Simulation summary

LiCNi3 (Pm-3m) (on the lattice of MgCNi3) was studied in r²SCAN+rVV10, where its net magnetization equals 0.18 μ_B/atom.
Within MACE-MPA-0 (machine-learned potential), ordered In0.25Ga0.5Al0.25Sb (R3m, no. 160) (-3% uniaxial strain along [11-20], other dimensions held) is found to have an E_strain of 7.621 meV atom⁻¹ and a σ_uniaxial (tensile > 0) of -2.649 GPa.
Within PBE+D3(BJ), AgGaSeTe (R3m) (on the lattice of InGaSeTe) is found to have a N(E) within ~0.2 eV of E_F of 0.809 states/eV per atom and an average Fermi velocity of 3.681 10⁵ m/s.
ordered In0.5Al0.5Sb (P-4m2, no. 115) (+2% biaxial strain in the (110) plane) was studied in revPBE, where its m_h* (harmonic average over directions) equals 0.064 m_0.
Within PBEsol, LiYInP2 (Pmmm, no. 47) (on the lattice of LiYAgP2) is found to have an average nearest-neighbor distance of 2.490 angstrom and an average nearest-neighbor distance at the 8-coordinate In site of 2.662 angstrom.
Within PBE, La2FeAlO6 (R-3) (-1.5% biaxial strain in the (0001) plane) (remark: not the ground state) is found to have an out-of-plane strain normal to (0001) of 0.991 %.
Ni3PtSi4 (Pm) (+6.75% shear strain between [100] and [010]) was studied in PBE, where its average nearest-neighbor distance equals 2.305 angstrom, its shortest Si nearest-neighbour distance equals 2.260 angstrom and its d_max from Si to its first coordination shell equals 2.840 angstrom.
Ga5Al2P2As5 (R3m, no. 160) (+1.5% uniaxial strain along [1-100]) was studied in PBE, where its calculated energy gap equals 0.55 eV.
In the lab, Ti2N (I41/amd) shows a volume of 12.58 Å³/atom (diffraction). δ′-dititanium nitride was studied in PBE, where its cell volume per atom equals 12.8 Å3/atom.
Within SevenNet-l3i5 (machine-learned potential), Ba3HfPb2O9 (P4/mmm, no. 123) is found to have an incompressibility of 118 GPa.
Within PBE+U, SrCrGe3O9 (Cc, no. 9) is found to have a maximum spin magnetic moment on a single atom of 2.110 μ_B.
Experimentally, unstrained MgF2 (P42/mnm) has a shear modulus of 54.5 GPa (polycrystal), a Young's modulus of 110 GPa and a C13 of 62 GPa (single crystal). Experimentally, unstrained MgF2 (sellaite, P42/mnm) has a C12 of 89.5 GPa (single crystal). Experimentally, unstrained MgF2 (tetragonal, P42/mnm) has a C11 of 137 GPa (single crystal, 298 K). Within PBEsol, rutile MgF2 (P42/mnm) (on the lattice of CoF2) is found to have a Voigt–Reuss–Hill shear modulus of 48.54 GPa, a Hill-averaged Young's modulus of 122.5 GPa, a C11 of 121.0 GPa, a C12 of 76.34 GPa and a C13 of 52.43 GPa.